Within B3PW91, Bi2CrAlO6 (R3) is found to have a magnetic moment per atom of 0.30 μB per atom.
Within PBEsol, ZrIrCoAl (F-43m) is found to have a magnetic moment per atom of 0.25 μB per atom.
CdHgMn2Te4 (P3m1) (on the lattice of CdHgZn2Te4) was studied in PBEsol, where its magnetic moment per atom equals 1.23 μB per atom.
Within LAK, CoMn (Pm-3m) is found to have a magnetic moment per atom of 2.54 μB per atom.
MnFeB2 (Amm2) was studied in optB88-vdW, where its magnetic moment per atom equals 0.88 μB per atom. Experiment gives MnFeB2 (alloy, Pnma) a saturation moment per atom of 0.6816 μB (magnetometry).
wolframite-type NiMoO4 (+2.4% uniaxial strain along [100], other dimensions held) was studied in HSE06 (remark: not the ground state), where its magnetic moment per atom equals 0.33 μB per atom.
Sr2MnI6 (P-31m) was studied in rVV10, where its magnetic moment per atom equals 0.56 μB per atom.
MoZnInF6 (P312) was studied in mBEEF, where its magnetic moment per atom equals 0.33 μB per atom.
VSn2S2Se4 (P3m1) (on the lattice of TaSn2S2Se4) was studied in rVV10, where its magnetic moment per atom equals 0.12 μB per atom.
Within r2SCAN, LiMgPdSn-type MnCoNiAl is found to have a magnetic moment per atom of 1.25 μB per atom. Experimentally, MnCoNiAl (alloy, Pm-3m) has a saturation moment per atom of 1.175 μB (5 K, magnetisation isotherm to 50 kOe).
HfIrCoAl (F-43m) was studied in r2SCAN-L, where its magnetic moment per atom equals 0.25 μB per atom.
Within r2SCAN+SOC, L12 Fe3Pt (Pm-3m) (-1.5% biaxial strain in the (111) plane) is found to have a magnetic moment per atom of 2.32 μB per atom. Measurements on unstrained Fe3Pt (Cu3Au (L1_2) type, ordered, Pm-3m) find a saturation moment per atom of 2.2 μB (extrapolated to 0 K, magnetization).